Compound & Space group & Functional & Remark & Volume [Å³ per atom] & experimental value \\
\hline
BaSrCu₄B₄O₁₂ & I422, tetragonal & PBE & not the ground state & 13.6 & - \\
intermetallic Ni₃Cd₂Sn₂ & C2/m, monoclinic & PET-OMat-S (machine-learned potential) & - & 18.1 & - \\
SiGe₃C₂O₄ & C2, monoclinic & PBE+D3(BJ) & - & 11.8 & - \\
Ba₄HfZrPb₂O₁₂ & I4/mmm, tetragonal & SevenNet-l3i5 (machine-learned potential) & - & 15.8 & - \\
gallium aluminum arsenide (GaAl₅As₆) & Pmm2, orthorhombic & PET-OMAD-S (machine-learned potential) & - & 22.9 & - \\
sodium zinc antimonide & P4/nmm, tetragonal & PET-OMAD-S (machine-learned potential) & - & 23.8 & volume 24.61 Å³/atom (diffraction) \\
intermetallic Ni₂CuIn₃ & Cmmm, orthorhombic & PBE & - & 18.1 & - \\
cubic perovskite CsCdBr3 & Pm-3m & rev-vdW-DF2 & - & 34.3 & volume 30.28 Å³/atom (diffraction) \\
lithium copper gold oxide (Li₂CuAuO₂) & Fmmm, orthorhombic & SevenNet-0 (machine-learned potential) & - & 12.5 & - \\
tantalum(IV) selenide & P6₃/mmc, hexagonal & PBE+D3(BJ) & - & 21.4 & volume 21.58 Å³/atom (diffraction) \\
intermetallic TiPtNiAl₃ & Amm2, orthorhombic & PET-OMat-S (machine-learned potential) & - & 14.3 & - \\
intermetallic GdPt₃ & Pm3̄m, cubic & MACE-MPA-0 (machine-learned potential) & - & 18.0 & volume 17.12 Å³/atom (diffraction) \\